- Al<sub>5</sub>GaIr<sub>6</sub> [No. 65]: hybrid DFT (HSE06) (remark: doubtful: it includes the strain energy of another functional's geometry) formation energy -1.06 eV/atom
- Al2WO6 [P-31m]: PET-OMat-S+D3(BJ) (machine-learned potential) elastic constant C44 216.5 GPa, Poisson's ratio (Hill average) 0.221, longitudinal speed of sound in a polycrystal 8.543 km/s, transverse speed of sound in a polycrystal 5.110 km/s, elastic Debye temperature 794.2 K
- AuPd<sub>3</sub> [No. 65], at 4.5 gigapascals: hybrid DFT (HSE06) volume 15.2 Å³/atom
- Rh<sub>4</sub>Si<sub>6</sub>Y [No. 121]: rSCAN (remark: doubtful: it includes the strain energy of another functional's geometry) formation energy -0.72 eV/atom
- Mn<sub>4</sub>TiV [No. 164]: SevenNet-0 (machine-learned potential) shear modulus (Hill average) 33.42 GPa, Young's modulus (Hill average) 95.62 GPa, elastic constant C11 295.4 GPa, elastic constant C12 215.3 GPa, elastic constant C13 193.2 GPa, elastic constant C33 273.9 GPa
- Cl<sub>3</sub>CuLi [No. 36]: PET-OMat-S (machine-learned potential) (remark: doubtful: it includes the strain energy of another functional's geometry) formation energy -1.14 eV/atom
- BiBr<sub>4</sub>Te<sub>2</sub> [No. 2]: rev-vdW-DF2 formation energy -0.65 eV/atom
- BaF<sub>6</sub>MnZn [No. 149]: DFT-PBEsol formation energy -2.77 eV/atom
- Pd4CdO8 [R-3m]: MGGAC density of states within about 0.4 eV of the Fermi level 0.633 states/eV per atom
- C<sub>22</sub>H<sub>14</sub> [No. 2]: r²SCAN+D3(BJ) (remark: doubtful: the cell isn't fully relaxed) volume 9.0 Å³/atom [expt.: volume = 9.68 Å³/atom (293 K, diffraction)]
- Ba4BiI5 [Immm], +1.12% shear strain between [010] and [001]: GW (G₀W₀@r²SCAN) calculated band gap 2.46 eV
- FeGe<sub>2</sub>ScTa [No. 12]: DFT (r2SCAN) density of states within about 0.2 eV of the Fermi level 0.362 states/eV per atom, shear modulus (Hill average) 87.84 GPa, Young's modulus (Hill average) 223.2 GPa, Poisson's ratio (Hill average) 0.270, longitudinal speed of sound in a polycrystal 5.551 km/s, transverse speed of sound in a polycrystal 3.114 km/s
- PdSi2 [Fm-3m]: DFT (LDA) (remark: doubtful: it includes the strain energy of another functional's geometry) energy relative to the C2/m structure -16.55 meV/atom
- BCrF<sub>6</sub>In [No. 1], 120° spin spiral: DFT-PBEsol calculated band gap 1.28 eV
- Al<sub>4</sub>Cu<sub>2</sub>Ni [No. 65]: MACE-MPA-0 (machine-learned potential) lowest optical phonon at the zone centre (negative if imaginary) 96.16 cm⁻¹
- GeTe<sub>4</sub>Zn<sub>2</sub> [No. 121]: PET-OMAD-S (machine-learned potential) bulk modulus 30 GPa
- Co<sub>2</sub>CuIO<sub>6</sub> [No. 146]: CHGNet 0.3.0 (machine-learned potential) elastic constant C11 210.9 GPa, elastic constant C12 144.1 GPa, elastic constant C13 105.5 GPa, elastic constant C33 157.8 GPa, elastic constant C44 -23.89 GPa
- GaB2As2Sb [Imm2]: DFT (r2SCAN) volume 17.9 Å³/atom
- Au8Zn2Tl [C2/m]: SOGGA11 density of states within about 0.4 eV of the Fermi level 0.257 states/eV per atom
- Cd<sub>2</sub>HgS<sub>4</sub>Sn [No. 121]: DFT (LDA) formation energy -0.44 eV/atom
- KO<sub>3</sub>Ru [No. 148], +1.5% (0001) biaxial strain: DFT-PBEsol (remark: doubtful: the average over energy may be far from the value at the Fermi level itself, and can even change the other way) density of states within about 0.2 eV of the Fermi level 0.576 states/eV per atom
- BaCaCu<sub>8</sub>P<sub>4</sub> [No. 12], -0.75% (100) biaxial strain: DFT (r2SCAN) density of states within about 0.4 eV of the Fermi level 0.344 states/eV per atom, energy relative to the unstrained cell 1.043 meV/atom, mean in-plane stress, positive in tension -1.256 GPa
- CdPb<sub>4</sub>S<sub>3</sub>Se<sub>2</sub> [No. 160]: AM05 hole mass (harmonic mean over directions) 0.238 m_e
- ordered Cu<sub>3</sub>Sn<sub>0.5</sub>Ge<sub>0.5</sub> [No. 123]: vdW-DF (remark: doubtful: it includes the strain energy of another functional's geometry) formation energy 0.18 eV/atom
- ErRbS<sub>2</sub> [No. 166], +2% [1-100] uniaxial strain: SevenNet-0 (machine-learned potential) energy relative to the unstrained cell 2.108 meV/atom, uniaxial stress, positive in tension 1.266 GPa
- La2CuO4 [Cmce]: DFT-PBEsol volume 13.3 Å³/atom [expt.: volume = 13.63 Å³/atom (diffraction)]
- LiHg2GaSe4 [I-4]: PET-OMat-S+D3(BJ) (machine-learned potential) elastic constant C44 18.73 GPa, Poisson's ratio (Hill average) 0.347, longitudinal speed of sound in a polycrystal 3.116 km/s, transverse speed of sound in a polycrystal 1.508 km/s, elastic Debye temperature 170.8 K
- ZrSi [Cmmm], on the lattice of NbSi: optB88-vdW density of states within about 0.2 eV of the Fermi level 0.489 states/eV per atom, mean Fermi velocity 4.692 10⁵ m/s
- Cd<sub>2</sub>Hg<sub>2</sub>MgTe<sub>5</sub> [No. 44], +4.5% (001) biaxial strain: hybrid DFT (HSE06) calculated band gap 0.77 eV
- AgCuGeHgTe<sub>4</sub> [No. 82], +0.8% [110] uniaxial strain: DFT (r2SCAN) energy relative to the unstrained cell 0.250 meV/atom, uniaxial stress, positive in tension 0.365 GPa
- CGaRu<sub>3</sub> [No. 221], lattice fixed to that of Co<sub>3</sub>GaC: MACE-MPA-0 (machine-learned potential) bulk modulus 727 GPa
- Mg7Zn [P-6m2], +0.5% uniaxial strain along [1-100]: DFT-PBEsol mean transverse strain -0.107 %